DFT results

Zr2NbCN2 in P-3m1 | PBEsol | electronic DOS in a window of about ±0.2 eV centered on the Fermi energy: 0.307 states/eV per atom | G_VRH: 174.2 GPa | modulus of elasticity (Hill average): 432.3 GPa | single-crystal elastic constant C11: 498.1 GPa | single-crystal elastic constant C12: 151.2 GPa | single-crystal elastic constant C13: 184.5 GPa
zeta′-SnAu5 | vdW-DF-cx | electronic DOS in a window of about ±0.2 eV centered on the Fermi energy: 0.270 states/eV per atom
rock salt LaS, under biaxial strain of -2.4% in the (001) plane, other dimensions fixed | PBE | electronic DOS in a window of about ±0.2 eV centered on the Fermi energy: 0.550 states/eV per atom | mean magnitude of the group velocity on the Fermi surface: 7.089 10⁵ m/s | ħω_p (directional average): 5.896 eV | ħω_p,ab: 5.973 eV | c-axis Drude plasma frequency: 5.739 eV | ⟨ρλ⟩ (orientational average): 11.02 10⁻¹⁶ Ω m²
Ni2Ga3 in P-3m1 | LDA | electronic DOS in a window of about ±0.2 eV centered on the Fermi energy: 0.269 states/eV per atom
Pd | rSCAN | electronic DOS in a window of about ±0.2 eV centered on the Fermi energy: 2.017 states/eV per atom | mean magnitude of the group velocity on the Fermi surface: 2.991 10⁵ m/s
L12 Ga3Sc, -2.25% biaxial strain parallel to (111) | PBE | electronic DOS in a window of about ±0.2 eV centered on the Fermi energy: 0.434 states/eV per atom | strain-induced change in total energy: 8.463 meV/atom | mean in-plane stress (negative in compression): -3.375 GPa
NbMo in Cmme | r2SCAN | electronic DOS in a window of about ±0.2 eV centered on the Fermi energy: 0.639 states/eV per atom | mean magnitude of the group velocity on the Fermi surface: 6.438 10⁵ m/s | G_VRH: 76.34 GPa | modulus of elasticity (Hill average): 205.2 GPa | ħω_p (directional average): 7.457 eV | ⟨ρλ⟩ (orientational average): 7.048 10⁻¹⁶ Ω m²
Al4Ag in I4/m | PBE+D2 | electronic DOS in a window of about ±0.2 eV centered on the Fermi energy: 0.355 states/eV per atom
Al5WTaTi in P4/mmm | optB86b-vdW | electronic DOS in a window of about ±0.2 eV centered on the Fermi energy: 0.550 states/eV per atom
rock-salt TiC in Fm-3m | LDA+SOC | electronic DOS in a window of about ±0.2 eV centered on the Fermi energy: 0.149 states/eV per atom
Ru2Ti in Cmmm | SCAN | electronic DOS in a window of about ±0.2 eV centered on the Fermi energy: 1.103 states/eV per atom
hcp Y in P6_3/mmc, pressurized to 4 GPa | PBEsol | electronic DOS in a window of about ±0.2 eV centered on the Fermi energy: 1.846 states/eV per atom | mean magnitude of the group velocity on the Fermi surface: 2.654 10⁵ m/s | G_VRH: 27.32 GPa | modulus of elasticity (Hill average): 69.85 GPa | single-crystal elastic constant C11: 86.44 GPa | single-crystal elastic constant C12: 30.81 GPa [measured: Y (P63/mmc) at ambient pressure: shear modulus 25.6 GPa (CRC handbook value), C11 77.9 GPa (295 K, measured values compiled by Hearmon); Y (hcp, P63/mmc) at ambient pressure: Young's modulus 64.8 GPa; Y (hexagonal, P63/mmc) at ambient pressure: C12 28.5 GPa (single crystal, 298 K, adiabatic)]
ZnHgAs in F-43m | LAK | electronic DOS in a window of about ±0.2 eV centered on the Fermi energy: 0.550 states/eV per atom | mean magnitude of the group velocity on the Fermi surface: 7.084 10⁵ m/s
NbTiN2 in P-6m2 | PBEsol | electronic DOS in a window of about ±0.2 eV centered on the Fermi energy: 0.607 states/eV per atom | mean magnitude of the group velocity on the Fermi surface: 2.452 10⁵ m/s | G_VRH: 187.6 GPa | modulus of elasticity (Hill average): 466.6 GPa | single-crystal elastic constant C11: 556.4 GPa | single-crystal elastic constant C12: 187.5 GPa
Ir2CS in P6_3/mmc | r2SCAN | electronic DOS in a window of about ±0.2 eV centered on the Fermi energy: 0.542 states/eV per atom
ZrIr3 in P63/mmc | PBEsol | electronic DOS in a window of about ±0.2 eV centered on the Fermi energy: 0.696 states/eV per atom